DFT results

| Compound | Space group | System | Theory | Remark | Result | experiment |
|---|---|---|---|---|---|---|
| O3-type sodium cobalt oxide | - | - | hybrid DFT (HSE06) | - | calculated band-gap energy 4.06 eV | - |
| Sr2TiPbO6 | P4/mmm | under 3 GPa pressure | SevenNet-l3i5 (machine-learned potential) | - | cell volume per atom 13.6 Å³ per atom | - |
| K2AuCl3 | P-3m1 | - | SevenNet-l3i5 (machine-learned potential) | - | ΔH_f -1.27 eV per atom | - |
| rutile germanium oxide | P4_2/mnm | under 12 GPa pressure | GW (G₀W₀@PBE) | - | calculated band-gap energy 4.43 eV | GeO2 (rutile, P42/mnm) at ambient pressure: band gap 4.68 eV |
| wurtzite indium(III) arsenide | P6_3mc | - | DFT (r2SCAN) | - | cell volume per atom 28.5 Å³ per atom | InAs (F-43m): volume 27.79 Å³/atom (diffraction) |
| FePd2Ni3 | P4mm | - | DFT-PBEsol | - | calculated band-gap energy 0.00 eV | - |
| Sc2AlN3 | Immm | +6.75% [001]/[100] shear strain | DFT-PBEsol | - | strain energy 18.94 meV/atom; shear stress 8.861 GPa | - |
| ordered In0.75Ga0.25P | P-43m | - | DFT-PBEsol | - | cell parameter a 5.767 Å; crystallographic density D_x 4.659 g/cm^3; mean nearest-neighbour (NN) spacing 2.443 Å; shortest center-to-vertex distance in the P coordination polyhedron 2.387 Å; longest P bond length in the first coordination shell 2.536 Å | - |
| Mg2Cd2SeTe3 | C2 | - | DFT-PBEsol | - | cell parameter a 14.19 Å; unit-cell edge length b 6.342 Å; length of lattice vector c 6.345 Å; crystallographic density D_x 4.776 g/cm^3; mean nearest-neighbour (NN) spacing 2.678 Å; angle between the a and c axes of the conventional cell 116.5 ° | - |
| spinel manganese gallium oxide | - | - | DFT-PBE | - | ΔH_f -1.73 eV per atom | - |
| KLaRu2O6 | Amm2 | +3% biaxial strain in the (001) plane | DFT-PBEsol | - | cell volume per atom 12.3 Å³ per atom | - |
| ordered AlTe0.5Se0.5 | R3m | - | PET-OMat-S+D3(BJ) (machine-learned potential) | - | K_0 27 GPa | - |
| Sn3Si7 | Imm2 | - | DFT-PBEsol | - | ΔH_f 0.11 eV per atom | - |
| ScInAlN3 | P3m1 | - | DFT-PBEsol | - | cell volume per atom 10.7 Å³ per atom | - |
| zinc-blende GaP | F-43m | - | GW (G₀W₀@PBE) | - | calculated smallest direct gap 2.337 eV | smallest direct gap 2.77 eV (298 K, spectroscopic ellipsometry) |
| MgAl2 | P-3m1 | same cell size and shape as CdAl2 | DFT (r2SCAN) | doubtful | DOS within ~0.2 eV of E_F 0.336 states/eV per atom | - |